{"compound": "PrRbSe2", "space_group": "No. 166", "system": "P = 0.5 GPa", "observed": "PrRbSe2 (R-3m) at ambient pressure: a = 4.352, c = 23.655 Å (153 K, X-ray diffraction)", "method": "DFT (PBEsol)", "cell length a [Å]": 4.300, "lattice parameter c [Å]": 23.40, "volumetric mass density [g/cm^3]": 5.110, "mean nearest-neighbour (NN) spacing [Å]": 3.053, "shortest bond length from Se to its first coordination sphere [Å]": 2.935, "longest center-to-vertex distance in the Se coordination polyhedron [Å]": 2.935}
{"compound": "FeCuBr2I2", "space_group": "No. 1", "method": "HSE06 hybrid DFT", "cell length a [Å]": 6.307, "length of lattice vector b [Å]": 6.342, "lattice parameter c [Å]": 6.948, "volumetric mass density [g/cm^3]": 4.002, "mean nearest-neighbour (NN) spacing [Å]": 2.450, "shortest bond length from Cu to its first coordination sphere [Å]": 2.495}
{"compound": "Pb2LaNaO6", "space_group": "No. 123", "method": "r2SCAN meta-GGA", "cell length a [Å]": 4.173, "lattice parameter c [Å]": 8.607, "volumetric mass density [g/cm^3]": 7.449, "mean nearest-neighbour (NN) spacing [Å]": 2.274}
{"compound": "K2SeCl2Br4", "space_group": "No. 87", "method": "HSE06 hybrid DFT", "cell length a [Å]": 7.355, "lattice parameter c [Å]": 10.52, "volumetric mass density [g/cm^3]": 3.197, "mean nearest-neighbour (NN) spacing [Å]": 2.707}
{"compound": "NiHfGe2", "space_group": "No. 31", "system": "biaxial ε_∥ = -1.5%, (100) plane", "method": "r2SCAN meta-GGA", "cell length a [Å]": 3.923, "length of lattice vector b [Å]": 5.978, "lattice parameter c [Å]": 5.357, "volumetric mass density [g/cm^3]": 10.11, "mean nearest-neighbour (NN) spacing [Å]": 2.466, "shortest bond length from Ge to its first coordination sphere [Å]": 2.399}
{"compound": "AlAuTi", "space_group": "No. 194", "observed": "a = 4.407, c = 5.829 Å (InNi2 type, annealed at 500 C, quenched, X-ray powder diffraction)", "method": "r2SCAN meta-GGA", "cell length a [Å]": 4.419, "lattice parameter c [Å]": 5.754, "volumetric mass density [g/cm^3]": 9.278, "mean nearest-neighbour (NN) spacing [Å]": 2.660, "shortest bond length from Al to its first coordination sphere [Å]": 2.551, "longest center-to-vertex distance in the Al coordination polyhedron [Å]": 2.929}
{"compound": "Zn2BaAs2", "space_group": "No. 164", "method": "r2SCAN meta-GGA", "cell length a [Å]": 4.282, "lattice parameter c [Å]": 7.595, "volumetric mass density [g/cm^3]": 5.754, "mean nearest-neighbour (NN) spacing [Å]": 2.711, "shortest bond length from Zn to its first coordination sphere [Å]": 2.568, "longest center-to-vertex distance in the Zn coordination polyhedron [Å]": 2.585}
{"compound": "Sr2LuBiO6", "space_group": "C2/m", "system": "-0.8% biaxial strain in the (010) plane", "method": "HSE06 hybrid DFT", "cell length a [Å]": 10.10, "length of lattice vector b [Å]": 5.949, "lattice parameter c [Å]": 5.880, "volumetric mass density [g/cm^3]": 7.536, "mean nearest-neighbour (NN) spacing [Å]": 2.170, "shortest bond length from Lu to its first coordination sphere [Å]": 2.190}
{"compound": "Ga5N3P2", "space_group": "No. 160", "system": "biaxial ε_∥ = +1.5%, (0001) plane", "method": "r2SCAN meta-GGA", "cell length a [Å]": 3.501, "lattice parameter c [Å]": 42.45, "volumetric mass density [g/cm^3]": 5.003, "mean nearest-neighbour (NN) spacing [Å]": 2.053, "shortest bond length from Ga to its first coordination sphere [Å]": 1.947, "longest center-to-vertex distance in the Ga coordination polyhedron [Å]": 2.317}
{"compound": "hexagonal ε-niobium nitride", "system": "P = 6 GPa", "observed": "NbN (fcc, Fm-3m) at ambient pressure: density 8.4 g/cm³ (298 K); NbN (hexagonal epsilon, P63/mmc) at ambient pressure: a = 2.96, c = 11.25 Å (powder, 300 K, synchrotron angle-dispersive XRD refinement)", "method": "r2SCAN meta-GGA", "cell length a [Å]": 2.959, "lattice parameter c [Å]": 11.21, "volumetric mass density [g/cm^3]": 8.357, "mean nearest-neighbour (NN) spacing [Å]": 2.200, "shortest bond length from N to its first coordination sphere [Å]": 2.191, "longest center-to-vertex distance in the N coordination polyhedron [Å]": 2.227}
{"compound": "Ga10NiLa2", "space_group": "No. 139", "observed": "a = 4.292, c = 26.41 Å (Ce2NiGa10 type)", "method": "DFT (PBE)", "cell length a [Å]": 4.380, "lattice parameter c [Å]": 26.43}
{"compound": "K2RbP", "space_group": "No. 225", "method": "r2SCAN meta-GGA", "cell length a [Å]": 7.987, "volumetric mass density [g/cm^3]": 2.538, "mean nearest-neighbour (NN) spacing [Å]": 3.458}
{"compound": "Re7V2", "space_group": "No. 164", "method": "r2SCAN meta-GGA", "cell length a [Å]": 4.337, "lattice parameter c [Å]": 7.959, "volumetric mass density [g/cm^3]": 18.00, "mean nearest-neighbour (NN) spacing [Å]": 2.595}
{"compound": "Nb3Si5C8", "space_group": "No. 156", "system": "P = 6 GPa", "method": "r2SCAN meta-GGA", "cell length a [Å]": 3.154, "lattice parameter c [Å]": 21.39, "volumetric mass density [g/cm^3]": 4.643, "mean nearest-neighbour (NN) spacing [Å]": 1.919, "shortest bond length from Nb to its first coordination sphere [Å]": 2.016, "longest center-to-vertex distance in the Nb coordination polyhedron [Å]": 2.190}
{"compound": "NiAg2Mn2O6", "space_group": "R3", "system": "at 6 GPa", "method": "HSE06 hybrid DFT", "cell length a [Å]": 4.952, "lattice parameter c [Å]": 17.14, "volumetric mass density [g/cm^3]": 6.573, "mean nearest-neighbour (NN) spacing [Å]": 2.003, "shortest bond length from O to its first coordination sphere [Å]": 1.878, "longest center-to-vertex distance in the O coordination polyhedron [Å]": 2.038}
{"compound": "Ta2SnO6", "space_group": "C2/c", "system": "-2% uniaxial strain along [010]", "method": "HSE06 hybrid DFT", "cell length a [Å]": 17.39, "length of lattice vector b [Å]": 4.769, "lattice parameter c [Å]": 5.611, "volumetric mass density [g/cm^3]": 8.239, "mean nearest-neighbour (NN) spacing [Å]": 1.928, "shortest bond length from Ta to its first coordination sphere [Å]": 1.866}